Comparing methods with experiment: highest zone-center phonon (calculated without LO-TO splitting)

### YMnO3 (P63cm)
| source | value | notes |
|---|---|---|
| r²SCAN+U | 755 cm⁻¹ | calculated |
| expt. | 685 cm⁻¹ | 10 K, Raman |

### Na3PS4 (P-421c)
| source | value | notes |
|---|---|---|
| LDA | 551.1 cm⁻¹ | calculated |
| expt. | 570 cm⁻¹ | powder, 100 K, Raman |

### Sr2MnWO6 (P21/c)
| source | value | notes |
|---|---|---|
| r²SCAN+U | 814 cm⁻¹ | calculated |
| expt. | 830 cm⁻¹ | powder, Raman |

### AgVOF4 (P21/c)
| source | value | notes |
|---|---|---|
| r2SCAN | 997 cm⁻¹ | calculated |
| expt. | 1008 cm⁻¹ | powder, 295 K, Raman |